Computed values

- FeGa3La4O12 (P-1): hybrid DFT (HSE06) calculated band gap 3.78 eV
- LaFe4P12 (Im-3): DFT (r2SCAN) (remark: metallic, and in good metals electrons carry most of the heat) bulk over shear modulus 1.26, longitudinal sound speed 8.11 km/s, transverse sound speed 5.04 km/s, mean sound speed 5.55 km/s, Debye temperature 686 K, minimum lattice thermal conductivity 1.7 W/(m K); vs measured: Debye temperature = 670 K (polycrystal, calorimetric, relaxation calorimetry)